Calculated properties

Calculations on tetragonal ordered Cd0.5Hg0.5S (P-4m2) with CHGNet 0.3.0+D3(BJ) (machine-learned potential) yield a softest optical mode frequency at q = 0 (negative if unstable) of 33.43 cm-1.
Calculations on rhombohedral CuMnSe2 (R-3m) with LAK yield a density of states within about 0.2 eV of the Fermi energy of 0.270 states/eV per atom, an average vF of 6.705 10⁵ m/s, a spin polarisation near the Fermi level of 98.68 % and a maximum site-projected spin moment of 4.203 Bohr magnetons.
Calculations on cubic IrSi (P2_13) with SevenNet-0 (machine-learned potential) yield a volume per atom of 13.7 Å³/atom. Experiment gives IrSi (Pnma) a volume of 13.99 Å³/atom (diffraction).
Calculations on orthorhombic Si2NbTa2C5 (Imm2) with PET-OMAD-S (machine-learned potential) yield a formation energy from the elements of -0.12 eV/atom.
With PET-OMat-S (machine-learned potential), we obtain for cubic HfAuAl (F-43m) a softest optical mode frequency at q = 0 (negative if unstable) of 153.3 cm-1.
With PET-MAD-S 1.6 (machine-learned potential), we obtain for cubic Ca4Al6O13 (I-43m) ((001) plane strained biaxially by -1%) an energy relative to the unstrained structure of 1.237 meV atom⁻¹ and a direction-averaged in-plane stress σip (positive for tension) of -1.323 GPa.
Calculations on orthorhombic SnSe2 (Ibam) (+1.5% uniaxial strain parallel to [100]) with LDA yield a computed band gap of 1.13 eV. Experimentally, unstrained SnSe2 (P-3m1) has a band gap of 1.21 eV (300 K, piezoreflectance).
Calculations on NiWO4 (Cmmm) (no spin) with LDA (remark: doubtful: it includes the strain energy of another functional's geometry) yield an E − E(FM start) of 15.89 meV per Ni atom.
With LDA, we obtain for a freestanding sheet of SnPbSeTe (remark: doubtful) a conduction band minimum below the vacuum level of 3.66 eV.
With r2SCANh, we obtain for rhombohedral InLuO3 (R32) a computed band gap of 3.67 eV.
With SevenNet-0 (machine-learned potential), we obtain for tetragonal MnZn3 (P4/mmm) ((001) plane strained biaxially by -0.8%) (remark: doubtful) an energy relative to the unstrained structure of 0.367 meV atom⁻¹ and a direction-averaged in-plane stress σip (positive for tension) of -0.541 GPa.
With MACE-MPA-0 (machine-learned potential), we obtain for hexagonal Y2SSe2 (P-6m2) a softest optical mode frequency at q = 0 (negative if unstable) of -51.22 cm-1.
Calculations on a freestanding sheet of VSnSe4 (biaxially strained in plane by +0.75%) with PW91 yield a density of states within about 0.2 eV of the Fermi energy of 0.534 states/eV per atom, a spin polarisation near the Fermi level of 65.88 %, a maximum site-projected spin moment of 1.264 Bohr magnetons, an energy relative to the unstrained structure of 1.067 meV atom⁻¹ and an average in-plane stress (tensile positive) of 0.532 N/m.
Calculations on NaSbO3 (P4/mbm) with HSE06@PBE yield a computed minimum direct band gap of 2.882 eV. Measurements on NaSbO3 (ilmenite, R-3) find a band gap of 3.6 eV.
Calculations on orthorhombic YAl2N3 (Cmc2_1) (-2% uniaxial strain parallel to [010]) with SevenNet-0+D3(BJ) (machine-learned potential) yield a volume per atom of 12.3 Å³/atom.
Calculations on monoclinic In3As2Sb (Cm) (Cm chemical order, 50% hetero-pairs) with PBEsol yield a volume per atom of 30.3 Å³/atom.